First-principles data

With vdW-DF-cx, we obtain for the La2Pt6Zn (0001) surface in P-3m1 (18.2 Å film) a work function of 4.92 eV. With DFT-r2SCAN, we obtain for an Au(Hg) center in HgSe3Zn2 in Cc (1 in 6) a substitution energy of 1.31 eV. Calculations on a neutral V(Ru) center in Ir5Ru in Cmmm (36-atom cell) with DFT-HSE06 yield a density of states within about 0.4 eV of the Fermi level of 0.736 states/eV per atom. With TM, we obtain for the GaRhZn2 (010) surface in P21/m (8.3 Å film) (remark: doubtful: it includes the strain energy of another functional's geometry) a surface energy of 1.63 J/m2. Calculations on the (001) surface of OsGa2 in Fddd (8.7 Å film) with HISS (remark: doubtful: it includes the strain energy of another functional's geometry) yield a surface energy of 2.30 J/m2. With DFT-PBEsol, we obtain for Bi substituting for Cd in stannite Cu2CdGeSe4 in I-42m (1 in 5) (remark: doubtful: the moment doesn't fit the electron count, so bands are partly filled on this k-mesh) a net spin moment of the cell of 0.554 μB and a largest spin moment on one atom of 0.067 μB. Calculations on Na2O3U in C2/m with DFT-HSE06 yield a net magnetic moment of 0.33 μB/atom. Calculations on ordered Cd0.25Hg0.75S0.25Se0.75 in Amm2 with SCAN+rVV10 yield an energy of mixing from Cd4SSe3 and Hg4SSe3 in the Amm2 structure of -2.521 meV/atom. Calculations on the La5SnTe4 (100) surface in I4/m (10.2 Å film) with DFT-PBEsol yield a surface energy of 0.75 J/m2. With r2SCAN+SOC, we obtain for the GaTi3Zn2 (100) surface in Cmmm (4.0 Å film) a density of states within about 0.2 eV of the Fermi level of 1.918 states/eV per atom. Calculations on GePt3 in I4/mcm with DFT-HSE06 yield a calculated band gap of 0.00 eV. With r2SCAN+rVV10, we obtain for Nb substituting for Ge (6-fold site) in titanite-type CaGe2O5 in C2/c (1 in 8) a substitution energy of -2.43 eV. Calculations on a Si(Al) center (next to 4 N) in Al5AsN4 in Cm (1 in 15) with DFT-PBEsol yield a substitution energy of 1.34 eV. Calculations on CdCl6CrTl in P312 with HSE12 yield a net magnetic moment of 0.33 μB/atom. With PBEsol+DMFT, we obtain for an Ag(Cu) center in Co4Cu in P-6m2 (25% Ag) a largest lasting moment of a d shell in the paramagnet of 0.859 μB and a largest instantaneous moment of a d shell of 1.628 μB. Calculations on a Co(Mn) center in Mn2Ni7Y3 in C2/m (1 in 6) with DFT-HSE06 yield a density of states within about 0.4 eV of the Fermi level of 0.393 states/eV per atom, a spin polarisation near the Fermi level of -20.73 %, a net spin moment of the cell of 24.18 μB and a largest spin moment on one atom of 3.829 μB. Calculations on Ag2Mg6Rh in P-3m1 with PET-MAD-S 1.6 (machine-learned potential) yield an elastic constant C44 of 21.23 GPa, a Poisson's ratio (Hill average) of 0.313, a longitudinal speed of sound in a polycrystal of 4.475 km/s, a transverse speed of sound in a polycrystal of 2.335 km/s and an elastic Debye temperature of 295.8 K. With r2SCAN+D4, we obtain for the BCdLiO3 (001) surface in P-1 (16.5 Å film) an ionization energy of 6.20 eV. With HSE06+D3(BJ), we obtain for Bi2OS2 in P4/nmm a calculated band gap of 1.26 eV. Experimentally, Bi2OS2 (P4/nmm) has an optical gap of 0.99 eV (from a Tauc plot that assumes a direct transition, at an unstated temperature, by diffuse reflectance, on a powder). Calculations on a neutral In(Al) center (site 5 of 5) in Al5In3N7P in P3m1 (48-atom cell) with DFT-HSE06 yield a density of states within about 0.4 eV of the Fermi level of 0.085 states/eV per atom. With DFT-r2SCAN, we obtain for a Ge(Sb) center in CHf2Sb in R-3m (1 in 7) a density of states within about 0.4 eV of the Fermi level of 0.487 states/eV per atom. With DFT-r2SCAN, we obtain for Sr substituting for Zr in ZrTe in P-6m2 (1 in 18) a lattice constant a of 3.837 Å, a lattice constant c of 3.892 Å, a mean distance from the doped site to its 6 nearest neighbours of 3.050 Å and a change in volume per atom of 2.254 %. With PET-OMat-S (machine-learned potential), we obtain for a neutral Ta vacancy (site 3 of 3) in Ta6Nb2CN3 in P2/m (24-atom cell, from the pure elements) a formation energy of 1.98 eV. Calculations on a neutral C(N) center in BrC2CsN2Ni in I4/mmm (28-atom cell) with DFT-HSE06 yield a calculated gap between filled and empty levels of 1.420 eV, a net spin moment of the cell of 3 μB and a largest spin moment on one atom of 1.714 μB.